Crystal & Space group & Functional & Remark & Calculated electronic band gap [eV] & measured \\
\hline
Li2Ti6O13 & C2/m, monoclinic & HSE06 & - & 4.6 & band gap 3.52 eV (powder) \\
SrMg2Bi2 & P-3m1, trigonal & HSE06 & - & 1.1 & - \\
Rb2NaInBr6 & Fm-3m, cubic & G0W0 with spin-orbit coupling & - & 4.5 & - \\
ZrGe11N16 & Pm & r2SCANh & - & 3.4 & - \\
PbNb2O6 & C2/c & HSE06 & - & 4.1 & - \\
V3Si2 & P4/mbm, tetragonal & PBEsol & - & 0.0 & - \\
C3S8 & P-1, triclinic & HSE06 & - & 2.2 & - \\
Cu2CdSnSe2S2 & C2, monoclinic & HSE06 & - & 0.9 & - \\
MgIn2N2 & P6_3/mmc, hexagonal & r2SCAN+rVV10 & - & 0.7 & - \\
Sr7YBi16O48 & P-31m & HSE06 & - & 0.0 & - \\
HgAu2GeSe3S & Cm, monoclinic & HSE06+D3 & - & 0.9 & - \\
ScInTe3 & Cmc2_1, orthorhombic & HSE06 & - & 1.1 & - \\
Ga15AlMo8O48 & Fmm2, orthorhombic & r2SCANh & - & 1.9 & - \\
ErNiP & P6_3/mmc, hexagonal & r2SCAN & 4f levels left out & 0.0 & - \\
CaPb(BO3)2 & R-3, rhombohedral & DD-r2SCANH with spin-orbit coupling & - & 4.9 & - \\
Rb2CdSiSe4 & I-42m & evGW0 & - & 4.2 & - \\
ZnSnSbP & Cc, monoclinic & G0W0 with spin-orbit coupling & - & 0.8 & - \\
Ag2InGaS4 & I-4, tetragonal & HSE06 & - & 1.9 & - \\
Cu2MgSiTeSe3 & Cm, monoclinic & HSE06 & - & 1.8 & - \\
BaGa2B2O7 & Cmcm, orthorhombic & r2SCAN+rVV10 & - & 4.9 & - \\
BiTaO4 & P-1, triclinic & G0W0 with spin-orbit coupling & - & 4.2 & band gap 3.06 eV (powder, UV-vis diffuse reflectance) \\
orthorhombic perovskite LaCrO3 & - & HSE06 & - & 4.4 & optical gap 3.4 eV (orthorhombic, optical measurement) \\
CsSmS2 & R-3m, rhombohedral & HSE06 & 4f levels left out & 3.0 & - \\
Hf3ZrO & R-3 & r2SCAN & - & 0.0 & - \\
Li3AuS2 & Ibam & HSE06 & - & 2.7 & - \\
RuSbS & P21/c & HSE06 & - & 1.5 & - \\
Ti3Zn2O & P4_132, cubic & r2SCAN+rVV10 & - & 0.0 & - \\
Na2Te2O5 & C2/c, monoclinic & r2SCAN & - & 3.4 & - \\
CaMg2N2 & P-3m1, trigonal & r2SCAN+rVV10 & - & 2.8 & band gap 3.2 eV (trigonal P-3m1, powder, 300 K, diffuse reflectance) \\
RbHoO2 & R-3m, rhombohedral & HSE06 & 4f levels left out & 5.1 & - \\
B20 RhGe & - & HSE06 & - & 0.0 & band gap 0 eV (metallic, no gap) \\
ScMnPt2 & Fm-3m, cubic & r2SCAN & - & 0.0 & - \\